Simulation summary

Task: estimate the GGA-PBE result for ZrC in R3m, no. 160.
Answer: volume 16 Å3/atom
As measured, ZrC (Fm-3m) has a volume of 12.98 Å³/atom (298 K, diffraction).

Q: What does CHGNet 0.3.0+D3(BJ) (machine-learned potential) give for CdSnO$_{2}$ in P4mm, no. 99?
A: The volume is 16 Å3/atom.

Q: What does MACE-MPA-0 (machine-learned potential) give for Zr3WRu2Si3 in Amm2?
A: The volume is 16 Å3/atom.

Q: What does GFN1-xTB (tight binding) give for wurtzite BP in P63mc?
A: The volume is 12 Å3/atom.
In the lab, BP (F-43m) shows a volume of 11.77 Å³/atom (diffraction).